Calculations on IrNiSi (P4/nmm) (at 6 gigapascals) with PET-OMat-S (machine-learned potential) yield a volume of 12 Å³ per atom.
With HSE06 hybrid DFT, we obtain for Ba2Fe2OSe2H2 (I4/mmm) a volume of 19 Å³ per atom.
Calculations on TaHf2S3Se3 (Cm) with r2SCAN+rVV10 yield a volume of 23 Å³ per atom.
Calculations on TiRu2Ni (I-4m2) with SevenNet-0 (machine-learned potential) yield a volume of 13 Å³ per atom.
With r2SCAN meta-GGA, we obtain for RhAg2Cu3 (P3m1) a volume of 14 Å³ per atom.
Calculations on ordered Ba0.5Sr0.5ZrO3 (Imm2) with r2SCAN meta-GGA yield a volume of 14 Å³ per atom.
Calculations on TiSiO4 (Cmmm) with MACE-MPA-0 (machine-learned potential) yield a volume of 9 Å³ per atom.
Calculations on Au5Zn4Ge (P4/mmm) with r2SCAN meta-GGA yield a volume of 16 Å³ per atom.
With DFT (PBEsol), we obtain for Fe7Al (I4/mmm) ((001) plane strained biaxially by +1.2%) a volume of 11 Å³ per atom.
With r2SCAN meta-GGA, we obtain for BiOF (R-3m) a volume of 15 Å³ per atom. Experiment gives BiOF (P4/nmm) a volume of 14.57 Å³/atom (diffraction).
Calculations on B5NAs2Sb2 (R3m) with MS1 yield a volume of 14 Å³ per atom.
With r2SCAN meta-GGA, we obtain for Cu5In4 (I4/mmm) a volume of 17 Å³ per atom.
With DFT (PBEsol), we obtain for wurtzite-stannite Cu2HgGeS4 a volume of 20 Å³ per atom. When Cu2HgGeS4 (I-42m) is measured, the volume is 19.84 Å³/atom (diffraction).
Calculations on MnPtNiAl (F-43m) (at 4 gigapascals) with MACE-MPA-0 (machine-learned potential) yield a volume of 13 Å³ per atom.
Calculations on Y3Tl (Pm-3m) ((111) plane strained biaxially by -1.5%) with TPSS yield a volume of 28 Å³ per atom.
With BEEF-vdW, we obtain for Li2HgSiS2Se2 (Fmm2) a volume of 23 Å³ per atom.
With r2SCAN meta-GGA, we obtain for Cu3AsS4 (P-43m) a volume of 18 Å³ per atom. Experiment gives Cu3AsS4 (Pmn21) a volume of 18.27 Å³/atom (diffraction).
Calculations on SnFBr (C2/m) with rev-vdW-DF2 yield a volume of 26 Å³ per atom.
Calculations on Sr4Au3Sb (I4/mmm) ((001) plane strained biaxially by -2%) with DFT (PBEsol) yield a volume of 27 Å³ per atom.
Calculations on Mg2AlSbN4 (Pmn21) with DFT (PBEsol) yield a volume of 13 Å³ per atom.
With DFT (PBEsol), we obtain for BaAg2GeSSe3 (Cm) a volume of 25 Å³ per atom.
With SevenNet-l3i5 (machine-learned potential), we obtain for BaCaRuGaO6 (F-43m) (remark: not the ground state) a volume of 13 Å³ per atom.
With r2SCAN meta-GGA, we obtain for Sn4GeSi3 (Cm) (-0.8% biaxial strain in the (001) plane) a volume of 27 Å³ per atom.
Calculations on Ca2Cd3Cu2 (C2/m) (-1.6% biaxial strain in the (001) plane) with r2SCAN meta-GGA yield a volume of 21 Å³ per atom.
With r2SCAN+D3(BJ)-ATM, we obtain for C12H4Cl4S4 (P21/c) (at 3 GPa) a volume of 13 Å³ per atom. Experiment gives C12H4Cl4S4 (P21/c) at ambient pressure a volume of 14.94 Å³/atom (123 K, diffraction).
Calculations on CsY2TlTe4 (P-6m2) with HSE06 hybrid DFT yield a volume of 37 Å³ per atom.
Calculations on VOI (P2/c) with r2SCAN+rVV10 yield a volume of 21 Å³ per atom.
With SevenNet-l3i5 (machine-learned potential), we obtain for LiAg2F4 (Fd-3m) a volume of 15 Å³ per atom.
With DFT (PBEsol), we obtain for Cd2Ti2SnO8 (C2/m) a volume of 12 Å³ per atom.
Calculations on BiSe2 (R-3m) with HSE06+D3(BJ) yield a volume of 26 Å³ per atom.
With optB88-vdW, we obtain for Pd8Ge (I4/mmm) a volume of 15 Å³ per atom.
With PET-OMat-S (machine-learned potential), we obtain for CaSb (P63/mmc) (+4.5% biaxial strain in the (0001) plane) a volume of 34 Å³ per atom.